Simulation summary

Sr2CuCrO3S in No. 129, (100) facet, t_film = 9.7 Å by EV93 -> largest single-site spin moment (m_max) 2.757 μ_B
FeSi-type ruthenium monosilicide, point defect Fe_{Si}, 1 out of 16 by HSE (remark: doubtful: the cell isn't fully relaxed) -> calculated max. energy gap near E_F 0.434 eV, calculated E_gap (HOMO-LUMO) 0.000 eV, total magnetic moment per cell 4 μ_B, largest single-site spin moment (m_max) 3.631 μ_B [observed: undoped RuSi (P213): band gap 0.31 eV (activated resistivity)]
KCaAs in P4/nmm, (100) surface, 7.6 Å film by GGA-PBEsol -> calculated E_g^dir 0.816 eV
Ga2Al2BAs5 in Cm by r²SCAN -> lattice parameter along the a axis 12.87 Å, cell length b 3.874 Å, c lattice constant 9.539 Å
Hf3TiAs4 in No. 156, (11-20) facet, t_film = 9.3 Å by GGA-PBEsol -> nearest-neighbor distance averaged over all atoms 2.546 Å, geometric slab thickness excluding atomic radii 7.972 Å, min. internuclear distance 2.414 Å
PdZn3 in No. 139, (100) facet, t_film = 5.5 Å by HSE -> work function Φ 4.28 eV
Hf3ZrS7Se in No. 156, neutral point defect Vac_{S} (site 3 of 7), 36 atoms per supercell, pure elements as reference by SevenNet-0+D3(BJ) (machine-learned potential) -> defect formation enthalpy ΔH_f 3.01 eV
HfZr2Se3Te3 in P3m1, neutral Te vacancy (site 2 of 3), 36-atom cell by MS1 -> average DOS within approximately ±0.4 eV of the Fermi level 0.321 states/eV per atom
Rb2NaLiTe2 in P-4m2, neutral Te vacancy, 24-atom cell, from the pure elements by r²SCAN -> defect formation enthalpy ΔH_f 4.32 eV
Ga3NPSb in No. 8, (010) facet, t_film = 7.5 Å by HSE -> calculated E_g^dir 2.005 eV
Zr3N4 in R-3m, (11-20) surface, 8.5 Å film by HISS -> calculated E_g^dir 2.185 eV [observed: bulk Zr3N4 (cubic (c-Zr3N4), I-43d): band gap 1.6 eV]
CdZn3S3Se in No. 8, (010) facet, t_film = 3.9 Å by N12-SX -> calculated E_g^dir 3.909 eV
InAlSe2 in No. 2, (010) facet, t_film = 20.2 Å by GGA-PBEsol -> CBM depth below vacuum 4.22 eV
BaSn5Te6 in No. 12, (010) facet, t_film = 6.8 Å by r²SCAN -> surface energy 0.51 J m⁻²
Zr4Cu4AlGa3 in No. 215 by GGA-PBEsol -> average volume per atom 17.4 Å3/atom
AlB2-type zirconium boride, point defect Fe_{Zr}, 1 out of 8 by GGA-PBEsol -> ΔE_sub 4.17 eV
Ag2AuGaF6 in No. 12, (010) facet, t_film = 12.8 Å by WC (remark: doubtful: it includes the strain energy of another functional's geometry) -> surface energy 0.31 J m⁻²
WSnS4, point defect Al_{Sn} in a sheet, 1 out of 6 by r²SCAN (remark: doubtful: the cells may differ in a second way, such as a distortion that only some of them made, so their differences needn't come from the stated change) -> lattice parameter along the a axis 3.332 Å, cell length b 6.321 Å, out-of-plane distance between the outermost atoms 3.666 Å, change in the in-plane area per atom -0.531 %
MgZrNi2, (010) thin film, slab thickness of about 10 Å, surface indexed in the ordered cell by HSE -> work function Φ 3.76 eV
Hg4Sr3ZnO8 in R-3m by GGA-PBEsol -> bulk modulus B 70 GPa
Rh2CoAl in No. 225, (110) facet, t_film = 8.3 Å by LDA -> work function Φ 5.16 eV
Fe2Co5NiPd4 in Cm by HSE (remark: doubtful: the cells may be in different spin or electronic states, so their differences needn't come from the stated change) -> magnetic moment 1.56 μ_B/atom
Ti3Pd4In2 in No. 164, (10-10) facet, t_film = 11.5 Å by GGA-PBEsol -> surface energy 1.71 J m⁻²
Tl4InI5, (010) thin film, around 10 angstroms thick, outermost indium swapped out for silver by HISS -> CBM depth below vacuum 2.88 eV
VMo2RuCN in No. 44 by SevenNet-l3i5 (machine-learned potential) -> mixing energy relative to Mo3RuCN and V3RuCN in the Imm2 structure 11.90 meV/atom
Mg3Ga in No. 221, (111) facet, t_film = 12.4 Å by GGA-PBEsol (remark: doubtful) -> average DOS within approximately ±0.2 eV of the Fermi level 0.419 states/eV per atom
Co8P8Te5Se3 in P1 by HSE -> isotropic shear modulus μ (Hill approximation) 106.5 GPa, aggregate Young's modulus Y (VRH) 248.7 GPa, mixing energy relative to CoPSe and CoPTe in the Pbca structure 20.44 meV/atom, isotropic Poisson ratio (VRH) 0.167, v_L (polycrystal) 6.202 km/s, transverse elastic wave velocity in the polycrystal 3.921 km/s
InAu2SnBi in No. 12, (010) facet, t_film = 8.9 Å by GGA-PBEsol -> nearest-neighbor distance averaged over all atoms 2.790 Å, geometric slab thickness excluding atomic radii 7.054 Å, min. internuclear distance 2.719 Å
MgLaPd2Ga in No. 119, neutral point defect Ga_{La}, 25 atoms per supercell, pure elements as reference by r²SCAN+SOC -> defect formation enthalpy ΔH_f 2.13 eV
Mg2Ru2Sn in P4/mbm, (100) surface, 13.2 Å film by GGA-PBEsol -> average DOS within approximately ±0.2 eV of the Fermi level 0.949 states/eV per atom
Ti4AlSnC2 in No. 187, (11-20) facet, t_film = 4.6 Å by r²SCAN -> work function Φ 3.62 eV
Cu2ZnGeTe4 in No. 82, point defect P_{Cu} (site 2 of 2), 1 out of 8 by r²SCAN (remark: doubtful: the k-mesh, or the interpolation on it, may be too coarse) -> mean dopant-site bond length (CN = 4) 2.725 Å